Pt₇Au (Fm-3m), nitrogen at an interstitial site by r2SCAN meta-GGA => binding energy of one added N atom -1.55 eV, volume that one added N atom takes up 11.6 Å³, change of the cell's net moment with one N atom added 0.00 μB
LaNiSb₂ (P4/nmm) by r²SCAN+rVV10 => density 7.54 g/cm³, energy above competing phases 36 meV/atom, cohesive energy 4.54 eV/atom, states at Fermi level 0.65 per eV per atom
HfTaGaC (P-3m1) by r2SCAN meta-GGA => shear modulus 120 GPa, Young's modulus 293 GPa
α-GeTe, (01-12) surface by r2SCAN meta-GGA => surface energy 0.22 J/m2
PbCuAsO₄ (P-1), (011) surface by r2SCAN meta-GGA => ionization potential 4.91 eV
wurtz-stannite Cu₂ZnSiS₄, neutral sulfur monovacancy, in the sulfur-rich limit by r2SCAN meta-GGA => formation energy 3.03 eV
BiInS (C2/m) by r2SCAN meta-GGA => holes' distance to the next band at their edge 0.37 eV
Y₂Pt₅Ge₃ (C2/c), spin polarisation off by r2SCAN meta-GGA => density 12.59 g/cm³, cohesive energy 5.78 eV/atom, states at Fermi level 0.486 per eV per atom
Sc₅₀C₂₅P (R-3m), spin polarisation off by r2SCAN meta-GGA => formation energy -0.60 eV/atom
Pd₆B (C2/c), fluorine at an interstitial site by r2SCAN meta-GGA => binding energy of one added F atom -0.31 eV, volume that one added F atom takes up 14.4 Å³, change of the cell's net moment with one F atom added 0.00 μB
CuGa₅Se₈ (P-42m) by r²SCAN+rVV10, with faces that a learned potential relaxed and DFT didn't => formation energy of a 5 nm particle, from slabs that a learned potential relaxed and DFT didn't -0.544 eV per atom
Ta₄GaSi (P4/mcc), (221) surface by r2SCAN meta-GGA => surface energy 2.83 J/m2
Li2BaSb2 (I4/mmm) by r²SCAN+rVV10 => magnetic moment 0.00 μB/atom
Th4OsSe3 (P2/c) by r²SCAN+rVV10 => bulk modulus 82 GPa
BaIn2O4 (Pnma) by HSE06 hybrid DFT => calculated least direct gap 3.49 eV, calculated band gap with spin-orbit coupling 3.35 eV [measured: BaIn2O4 (monoclinic, P21/c): band gap = 2.8 eV (powder, diffuse reflectance)]
LaCu₄Zn₈ (I4/mmm), hydrogen at an interstitial site by r2SCAN meta-GGA => binding energy of one added H atom -0.03 eV, volume that one added H atom takes up 2.0 Å³, change of the cell's net moment with one H atom added 0.00 μB
Zn₃In₂S₆ (P3m1) by r²SCAN+rVV10 => magnetic moment 0.00 μB/atom
Ti₇VS₂₄ (Cm) by r²SCAN+rVV10 => density 3.25 g/cm³, energy above competing phases 2 meV/atom, cohesive energy 4.63 eV/atom
Pb₈Ge₇SiF₄₈ (P-1) by PBE0 => density 4.93 g/cm³, energy above competing phases -1 meV/atom
K₂B₄O₅(OH)₄·H₂O (P-1) by r2SCAN meta-GGA => volume 10.2 Å³/atom [measured: volume = 10.28 Å³/atom (diffraction)]
LaCu₂Ge₂ (I4/mmm) by r2SCAN meta-GGA => volume 18.1 Å³/atom
PrNi2Bi2 (P4/nmm) by r2SCAN meta-GGA (remark: 4f levels left out) => calculated band gap 0.00 eV
Sr₂Ga₂O₅ (Pbca), aluminum at an interstitial site by the study of a defect (r²SCAN, against HSE06's band edges) => defect's formation energy in mid-gap, under the growth that favours it 1.00 eV, interstitial's formation energy in mid-gap, from its element -2.04 eV
La₈HoSc₇O₂₄ (P-1), spin polarisation off by HSE06 hybrid DFT => formation energy -3.66 eV/atom